DFT results

Task: estimate the HSE result for Cs2CaPd3F12 (space group R-3m).
Answer: calculated band gap 0.00 eV

Task: estimate the r2SCAN+U result for YCu2F6 (space group C2/m).
Answer: calculated band gap 0.00 eV

Task: estimate the HSE result for Co2Ni (space group I4/mmm).
Answer: calculated band gap 0.00 eV

Task: estimate the HSE result for Cs2Mo5O16 (space group C2/c).
Answer: calculated band gap 4.39 eV

Task: estimate the r²SCAN result for Ba2YNbO6 (space group C2/m).
Answer: calculated band gap 3.61 eV
In experiments on Ba2YNbO6 (Fm-3m), the band gap is 3.8 eV (powder, diffuse reflectance).

Q: What does r2SCAN+U give for Sr2La6Cu7FeO20 (space group Pm)?
A: The calculated band gap is 0.52 eV.

Task: estimate the HSE result for PaS2Cl (space group Cmcm).
Answer: calculated band gap 1.15 eV

Task: estimate the HSE result for FeScF6 (space group R-3).
Answer: calculated band gap 5.61 eV